HSE06 gives anti-Ruddlesden-Popper Ca4P2O a calculated band gap of 2.04 eV.

r²SCAN predicts that LaAu3Sb2 (P4/nmm) has a volume of 23.5 Å³ per atom.

r²SCAN+rVV10 gives Be2 Br4 Ra1 Se1 (P-421m, no. 113) a density of 4.88 g/cm³, an energy above competing phases of 79 meV/atom and a cohesive energy of 3.78 eV/atom.

r²SCAN+U predicts that Ca5 F38 Ge2 Ti5 (P-1, no. 2) has a net moment of 0.00 μB per atom.

PBE+D3 predicts that SiTe4 (R-3m) has a density of 6.55 g/cm³ and a states at Fermi level of 0.36 per eV per atom.

r²SCAN+U gives Fe4 O17 Rb13 (P1, no. 1) a volume of 20.5 Å³ per atom.

r²SCAN predicts that B6 Li1 V2 (P6/mmm, no. 191) has a net moment of 0.00 μB per atom.

r²SCAN+D4 gives As1 Hg3 I1 Se4 (P31c, no. 159) a net moment of 0.00 μB per atom.

r²SCAN+U gives KCr2F6 (P212121) a net moment of 0.00 μB per atom.

r²SCAN+rVV10 gives ordered K0.5Na0.5Po (P63/mmc, no. 194) a shear modulus of 4.1 GPa and a Young's modulus of 11.3 GPa.

HSEsol predicts that K1 Mg1 P1 (P-43m, no. 215) has a net moment of 0.00 μB per atom.

r²SCAN+rVV10 predicts that Ag1 Ca1 N1 (I4/mmm, no. 139) has an energy of formation of -0.48 eV per atom.

HSEsol gives Br4 Cs2 Ge1 I2 (I4/mmm, no. 139) an energy of formation of -1.12 eV per atom.

r²SCAN gives Ag1 Na2 O2 (Immm, no. 71) a mass that the first step gives off as O2 of 4.3 %.

r²SCAN predicts that ScZrAl4 (P63mc) has a net moment of 0.00 μB per atom.

r²SCAN0 gives F6 Si1 Sr1 (I4/m, no. 87) a volume of 16.4 Å³ per atom.

PBE predicts that Ga1 Pd3 (Pnma, no. 62) (treated as non-magnetic) has a density of 10.62 g/cm³, a cohesive energy of 3.92 eV/atom and a states at Fermi level of 0.53 per eV per atom.

r²SCAN predicts that Be3 C3 Sc2 (P3m1, no. 156) has a calculated band gap of 0.00 eV.

HSEsol gives Ag1 Bi1 Se3 Sn1 (P3m1, no. 156) a calculated least direct gap of 0.46 eV, a density of 7.50 g/cm³ and an energy above competing phases of 20 meV/atom.

r²SCAN0 predicts that Ac1 Br6 K3 (C2/m, no. 12) has an energy of formation of -2.20 eV per atom.

r²SCAN gives Ge3 La2 Ni4 P1 (P4mm, no. 99) an energy of formation of -0.80 eV per atom.

r²SCAN0 predicts that stishovite (SiO2) has a calculated least direct gap of 9.49 eV and a density of 4.36 g/cm³. In experiments on it, the optical gap is 8.75 eV (single crystal, 290 K, optical absorption threshold) and the density is 4.3 g/cm³ (stishovite).

r²SCAN predicts that CuInSe2 (Pna21) has a net moment of 0.00 μB per atom.

r²SCAN gives As1 Ca1 H1 Ni1 (P4/nmm, no. 129) an energy of formation of -0.74 eV per atom.